First-principles data

rev-vdW-DF2 predicts that CuSiO$_{3}$ (Pmma) (-1.6% isotropic strain within the (001) plane) (remark: not the ground state; doubtful: the gap is so narrow that the bands may be inverted) has a conduction-band effective mass of 2.13 m₀.
BEEF-vdW gives BaMgO$_{2}$ (P4/nmm) a conduction-band effective mass of 0.55 m₀.
r2SCAN-L predicts that GaAl4B3N8 (P3m1) has a conduction-band effective mass of 0.88 m₀.
rVV10 gives C$_{6}$F$_{4}$Br$_{2}$ (P2$_{1}$/c) (in the unit cell of C$_{6}$F$_{4}$I$_{2}$) a conduction-band effective mass of 0.64 m₀.
rVV10 gives C$_{16}$H$_{4}$Cl$_{4}$N$_{4}$ (P$\bar{1}$) (remark: doubtful) a conduction-band effective mass of 4.08 m₀.
MS2 gives Ba$_{2}$CdO$_{3}$ (I4/mmm) a conduction-band effective mass of 0.39 m₀.
HSE predicts that MgTiN$_{2}$ (I$\bar{4}$2d) has a conduction-band effective mass of 0.79 m₀.
GGA-PBEsol predicts that SrPbF$_{6}$ (R$\bar{3}$) has a conduction-band effective mass of 1.05 m₀.
v2-sregTM gives Na2LiCoH6 (Fm-3m) a conduction-band effective mass of 0.93 m₀.
GGA-PBEsol gives 15R-ZnS (R3m) (+1.5% uniaxial deformation along [0001]) a conduction-band effective mass of 0.17 m₀. As measured, unstrained ZnS (F-43m) has an electron mass of 0.2 m_e (infrared cyclotron resonance in pulsed fields).
HSE gives Mg$_{2}$LuSbO$_{6}$ (R3) a conduction-band effective mass of 0.40 m₀.
DFT-LDA gives Mg2AsBiO6 (R3) (on the lattice of Mg2ScBiO6) a conduction-band effective mass of 0.75 m₀.
HLE17 gives LaAuO2 (Pnnm) (+1% biaxial strain in the (010) plane) (remark: doubtful) a conduction-band effective mass of 8.58 m₀.
HSE predicts that NaCl$_{3}$ (R$\bar{3}$m) (-1% uniaxial deformation along [1$\bar{1}$00]) has a conduction-band effective mass of 0.73 m₀.
rSCAN gives a sheet of Hf3TeSeS4 a conduction-band effective mass of 0.43 m₀.
GLLB-SC predicts that Rb2TeCl4Br2 (I4/mmm) (-0.8% uniaxial strain along [110]) has a conduction-band effective mass of 0.68 m₀.
WC gives Ba2ScNbO6 (Amm2) a conduction-band effective mass of 1.03 m₀.
AK13 predicts that CaZrN2O8 (P-3) (remark: doubtful) has a conduction-band effective mass of 4.18 m₀.
GGA-PBEsol gives LaYCu$_{2}$O$_{4}$ (P$\bar{3}$m1) a conduction-band effective mass of 0.85 m₀.
TM predicts that As$_{2}$SSe$_{2}$ (R$\bar{3}$m) (+1.2% uniaxial deformation along [11$\bar{2}$0]) has a conduction-band effective mass of 0.15 m₀.
r2SCAN+D3(BJ) predicts that antimonselite (Sb$_{2}$Se$_{3}$) has a conduction-band effective mass of 0.37 m₀. When it is measured, the electron mass is 2.2 m_e.
TPSS predicts that Ca$_{3}$Mg$_{6}$Sb$_{2}$PAs$_{3}$ (P31m) has a conduction-band effective mass of 0.36 m₀.
WC predicts that Li$_{2}$HCl (R$\bar{3}$m) ((0001) plane strained biaxially by +3%, remaining dimensions unchanged) has a conduction-band effective mass of 0.48 m₀.
GLLB-SC predicts that CsO2Cl (Cmcm) (+3% biaxial strain in the (100) plane) (remark: doubtful: the differences between the cells may be largely numerical noise or rounding) has a conduction-band effective mass of 1.20 m₀.